Computed values

Ba (Im-3m) was studied in r2SCAN, where its atomic volume equals 65.3 A^3/atom. When it is measured, the volume is 63.44 Å³/atom (300 K, diffraction).